Benchmark for C6H6N4 (P21/c)

Volume. Calculations give 9.39 Å³/atom with r2SCAN+rVV10. Experiment gives 10.06 Å³/atom (200 K, diffraction).